Cs2IrF6 (Fm-3m) was studied in r²SCAN, where its lattice parameter a equals 9.010 angstrom, its density equals 5.194 g/cm³, its mean nearest-neighbour distance equals 2.235 angstrom, its shortest bond length from Cs to its first coordination sphere equals 3.199 angstrom and its longest Cs–X distance (X = first-shell neighbor) equals 3.199 angstrom.
Within PBEsol, Pb4Te3Se (Pm-3m) (on the lattice of Sn4Te3Se) is found to have a mean nearest-neighbour distance of 3.094 angstrom and a mean bond length between the Pb site and its 6 nearest neighbours of 3.094 angstrom.
Ti2NbMoSe8 (Cm, no. 8) was studied in PBEsol+DMFT, where its maximum dynamically screened moment of a d shell in the paramagnetic state equals 0.354 μB, its largest instantaneous d-electron local moment equals 1.810 μB and its quasiparticle mass enhancement factor m*/mb equals 1.216.
Within EAM (force field), Co5Ni7 (Cmmm, no. 65) is found to have a lowest optical phonon frequency at Γ (imaginary shown as negative) of 90.74 cm⁻¹.
VNi (P4/mmm, no. 123) was studied in LDA (remark: without LO-TO splitting), where its highest phonon wavenumber at q = 0 (without LO–TO splitting) equals 292 cm⁻¹.
Within PBEsol, Nd2Rh2Al (Immm, no. 71) (at 5 GPa) is found to have a mean atomic volume of 19.3 Å3/atom.
La2Ga4Si4ON (P4/mmm, no. 123) was studied in MS1 (remark: doubtful: it includes the strain energy of another functional's geometry), where its formation energy per atom equals -0.40 eV per atom.
La3RhCd3Sn2 (P-62m, no. 189) was studied in PET-MAD-S 1.6 (machine-learned potential) (remark: without LO-TO splitting), where its highest phonon wavenumber at q = 0 (without LO–TO splitting) equals 130 cm⁻¹.
HfZn (P4/nmm, no. 129) was studied in PBEsol, where its Debye temperature from elastic constants equals 282.3 K.
Within r²SCAN, MgHfTe2 (P63/mmc, no. 194) is found to have a mean atomic volume of 24.8 Å3/atom.
Within MACE-MPA-0 (machine-learned potential), SnGaBO4 (Pnma, no. 62) is found to have a lowest optical phonon frequency at Γ (imaginary shown as negative) of 70.91 cm⁻¹.
CsCdGaP2 (C2/m) was studied in WC, where its theoretical band gap equals 0.42 eV.
Fe2PtB2 (P4/mbm, no. 127) was studied in BLYP, where its mean density of states in a window of roughly ±0.2 eV centred on EF equals 0.659 states/eV per atom, its spin polarisation of the electronic states near the Fermi level equals -23.93 % and its largest single-site spin moment (m_max) equals 2.025 μB.
Within SCAN, KTlCa2Br6 (R3, no. 146) (on the lattice of KTlPb2Br6) is found to have a directionally averaged hole effective mass (harmonic mean) of 3.426 m_0.
Within optB88-vdW, Ni2Cu4Al9 (P-3m1, no. 164) (at 10 GPa) is found to have a mean density of states in a window of roughly ±0.4 eV centred on EF of 0.222 states/eV per atom.
rock salt chromium monocarbide (-3% biaxial strain in the (001) plane) was studied in r²SCAN (remark: doubtful), where its mean atomic volume equals 8.6 Å3/atom.
CrAg5P (P4/mmm) (on the lattice of CrPd5P) was studied in PBEsol, where its mean nearest-neighbour distance equals 2.511 angstrom and its mean first-shell distance at the Ag site equals 2.607 angstrom.
Within HSE06+D3, 1T-hafnium disulfide (-1% uniaxial strain along [0001]) is found to have a theoretical Eg^dir of 2.827 eV, a directionally averaged hole effective mass (harmonic mean) of 0.782 m_0, a strain-induced change in total energy of 0.322 meV atom⁻¹ and a σ (uniaxial, tension positive) of -0.263 GPa.
Within SCAN, Co2WSi3 (P-4m2, no. 115) is found to have a theoretical band gap of 0.23 eV.
Within rVV10, Sn4TeS7 (P3m1) (+3% biaxial strain in the (0001) plane, other dimensions held) (remark: without LO-TO splitting) is found to have a highest phonon wavenumber at q = 0 (without LO–TO splitting) of 278 cm⁻¹.
Within PBEsol, TiNbRh2Cu (Ama2, no. 40) (on the lattice of TiNbCo2Cu) is found to have a mean density of states in a window of roughly ±0.4 eV centred on EF of 0.711 states/eV per atom.
Al5SiS4 (I4/m, no. 87) (at 12 GPa) was studied in PBEsol, where its mean density of states in a window of roughly ±0.2 eV centred on EF equals 0.257 states/eV per atom.
ZrNi3Ge2Si2 (Pm, no. 6) was studied in HSE06, where its mean density of states in a window of roughly ±0.2 eV centred on EF equals 0.258 states/eV per atom, its shear modulus (VRH average) equals 53.08 GPa, its E_Hill equals 139.9 GPa, its ν (Hill average) equals 0.318, its polycrystalline longitudinal elastic wave velocity vl equals 5.386 km s⁻¹ and its transverse sound velocity vt of the polycrystalline aggregate equals 2.784 km s⁻¹.
Within PBEsol, Al4ZrGeS10 (Amm2, no. 38) (+0.5% biaxial strain in the (100) plane) is found to have a mean atomic volume of 20.6 Å3/atom.
Within PET-MAD-S 1.6 (machine-learned potential), MgHfPd2 (Cmmm) is found to have an incompressibility of 102 GPa.
Within PBEsol, Ta2Mn3Al (Cmmm, no. 65) (-2.4% biaxial strain in the (001) plane) is found to have a magnetization M of 0.29 μ_B/atom.
Within r²SCAN, Sr2TeSe2 (I4/mmm, no. 139) (at 2 GPa) is found to have a theoretical Eg^dir of 1.839 eV.
Within rev-vdW-DF2, tungsten trisulfide (Pbcn, no. 60) (at 1 GPa) is found to have a theoretical Eg^dir of 0.766 eV.
UGeS (I4/mmm, no. 139) was studied in MACE-MPA-0 (machine-learned potential) (remark: without LO-TO splitting), where its highest phonon wavenumber at q = 0 (without LO–TO splitting) equals 255 cm⁻¹.
Within PBEsol, Rh7Cd (Fm-3m, no. 225) is found to have a density of 12.29 g/cm³, a mean nearest-neighbour distance of 2.710 angstrom, a lattice parameter a of 7.664 angstrom and a mean bond length between the Cd site and its 12 nearest neighbours of 2.710 angstrom.
Within HISS, Ca2NiN2 (C2/m, no. 12) (-1% uniaxial strain along [010]) is found to have a mean atomic volume of 15.3 Å3/atom. As measured, unstrained Ca2NiN2 (I4/mmm) has a volume of 15.56 Å³/atom (297 K, diffraction).
Ni9ZnSb2 (I4/mmm, no. 139) (I4/mmm order with 56% unlike pairs) was studied in r²SCAN, where its mean density of states in a window of roughly ±0.4 eV centred on EF equals 0.775 states/eV per atom and its energy difference ΔE with respect to the P4/mmm ordered configuration equals 0.280 meV atom⁻¹.